Simulation summary

When TiRu$_{3}$Al$_{2}$ (Cmmm) is calculated with r2SCAN+SOC, the average volume per atom is 13.7 A^3/atom. When CsZnInCl$_{6}$ (P312) is calculated with PET-OMAD-S (machine-learned potential), the average volume per atom is 30.9 A^3/atom. We ran LDA on SnSSe (I2$_{1}$2$_{1}$2$_{1}$) (remark: doubtful: it relaxed to a cell whose proportions differ from the given one's by over 8%) and found that its average volume per atom is 26.8 A^3/atom. We ran PET-MAD-S 1.6 (machine-learned potential) on LaCN$_{2}$Cl (P2$_{1}$/m) and found that its average volume per atom is 16.1 A^3/atom. In experiments on LaCN2Cl (P21/m), the volume is 15.92 Å³/atom (diffraction). We ran HSE06 on ceria (CeO$_{2}$) (Fm$\bar{3}$m) (biaxially strained by +1.5% in the (111) plane) and found that its average volume per atom is 13.2 A^3/atom. As measured, unstrained CeO2 (Fm-3m) has a volume of 13.19 Å³/atom (295 K, diffraction). We ran r2SCAN+D3(BJ)-ATM on Ba$_{2}$AlTaO$_{6}$ (Fm$\bar{3}$m) (at 4 gigapascals) and found that its average volume per atom is 12.3 A^3/atom. We ran PBEsol on Fr$_{6}$H$_{2}$Br$_{3}$Cl (Cm) and found that its average volume per atom is 42.8 A^3/atom. When NaGeSb (R3m) is calculated with LDA, the average volume per atom is 26.6 A^3/atom. When NiIn$_{2}$ (Fm$\bar{3}$m) (biaxially strained by -1% in the (001) plane) is calculated with WC, the average volume per atom is 19.1 A^3/atom. We ran PBEsol on ordered Mg$_{2}$In$_{0.5}$Ga$_{0.5}$NbN$_{4}$ (Pm) and found that its average volume per atom is 13.1 A^3/atom. We ran r2SCAN on ordered ZnSe$_{0.5}$S$_{0.25}$Te$_{0.25}$ (I$\bar{4}$2m) and found that its average volume per atom is 23.2 A^3/atom. We ran PET-MAD-S 1.6 (machine-learned potential) on Ru2GaP (P4/mmm) and found that its average volume per atom is 12.9 A^3/atom. When MgY$_{2}$GeO$_{6}$ (R$\bar{3}$) is calculated with PET-OMat-S (machine-learned potential), the average volume per atom is 11.4 A^3/atom. When SrCaPt$_{2}$Al (Imm2) is calculated with HISS+SOC, the average volume per atom is 22.6 A^3/atom. We ran optB88-vdW on WMo2S2Se4 (Cm) (+1.2% uniaxial strain along [010]) and found that its average volume per atom is 20.5 A^3/atom. When Sr$_{2}$AuP (R$\bar{3}$m) is calculated with r2SCAN, the average volume per atom is 31.5 A^3/atom.